Simulation summary

At the PBE0@PBE level, Sn3GeSi2N8 [Pm] shows a theoretical band gap of 3.13 eV.
At the PBE+rVV10L level, AlMoTiC [P-3m1] shows a theoretical band gap of 0.00 eV.
At the LDA level, MoW2S6 [P3m1] shows a theoretical band gap of 0.87 eV.
Measurements on unstrained SiC (21R, R3m) find a band gap of 2.86 eV (exciton energy gap, at 4.2 or 6 K). At the GFN1-xTB (tight binding) level, 21R-silicon carbide (+1.5% [0001] uniaxial strain) shows a theoretical band gap of 2.15 eV.
When unstrained Al2SiO5 (Pnma) is measured, the band gap is 9.1 eV (single crystal, XPS valence edge plus core-level electron energy loss onset). At the PBE level, sillimanite (Al2SiO5) [Pnma] (+3% biaxial strain in the (100) plane) shows a theoretical band gap of 4.70 eV.
Experimentally, unstrained LaAl2 (Fd-3m) has a band gap of 0 eV (a metal, no gap). At the PBE level, lanthanum dialuminide (LaAl2) [Fd-3m] (using the CaAl2 cell parameters) shows a theoretical band gap of 0.00 eV.
At the HSEsol level, SnMoS4 [P-6m2] shows a theoretical band gap of 0.54 eV.
At the rVV10 level, VWS3Se [P3m1] shows a theoretical band gap of 0.00 eV.
According to LDA, InGa2PBi2 [I-4m2] (-3% biaxial strain in the (001) plane) has a theoretical band gap of 0.00 eV.
At the PBEsol level, Ti3SrBa2O9 [P4mm] (+1.6% isotropic strain within the (001) plane) shows a theoretical band gap of 1.77 eV.
In experiments on Bi (phase not stated), the band gap is 0.8 eV (monolayer, planar honeycomb bonded to SiC(0001), topologically nontrivial gap). At the PBE level, bismuth (Bi) [P6_3/mmc] shows a theoretical band gap of 0.00 eV.
In the lab, unstrained AlTa (phase not stated) shows a band gap of 0 eV (metallic, no gap). At the revPBE level, AlTa [P4/mmm] (under uniaxial strain of +2% in the [001] direction, other dimensions fixed) shows a theoretical band gap of 0.00 eV.
At the rVV10 level, ordered MoS1.25Se0.75 [Pm] (ordered, space group Pm, 55% unlike pairs) shows a theoretical band gap of 0.67 eV.
According to SCAN, Ba2TiSnO6 [P4/mmm] has a theoretical band gap of 2.95 eV.
At the r2SCAN level, ordered Ge0.5Si0.5O2 [Cmmm] shows a theoretical band gap of 4.06 eV.
According to PBE, VNbCP [P-6m2] (-0.8% biaxial strain in the (10-10) plane) has a theoretical band gap of 0.00 eV.
According to PBE0@PBE, ZnPbS2 [P-4m2] has a theoretical band gap of 1.92 eV.
At the LAK level, Au3Cu3Sn5Sb [P3m1] shows a theoretical band gap of 0.00 eV.
Measurements on In0.25Ga0.75As (alloy, F-43m) find a band gap of 1.18 eV (film, strained on GaAs, optical measurement). According to rSCAN, ordered In0.25Ga0.75As [Cm] (-0.8% isotropic strain within the (100) plane) has a theoretical band gap of 0.45 eV.
At the HSE06@PBE level, defect chalcopyrite cadmium gallium telluride shows a theoretical band gap of 1.75 eV.
At the HSE06+D3(BJ) level, LuSiGeNbO8 [I-4m2] (using the LaSiGeNbO8 cell parameters) shows a theoretical band gap of 4.29 eV.
Experiment gives unstrained Al4C3 (R-3m) a band gap of 2.3 eV (single crystal, optical absorption). According to HSE06@PBE, rhombohedral aluminum carbide (+0.8% isotropic strain within the (0001) plane) has a theoretical band gap of 2.28 eV.
At the r2SCAN+rVV10 level, ZrTaNb2N4 [P-6m2] (+1.5% uniaxial strain along [0001]) shows a theoretical band gap of 0.00 eV.
As measured, SnSSe (alloy, P-3m1) has a band gap of 1.59 eV (nanostructure, diffuse reflectance). At the r2SCAN+D3(BJ) level, SnSSe [P3m1] (ordered, space group P3m1, 20% unlike pairs) shows a theoretical band gap of 0.99 eV.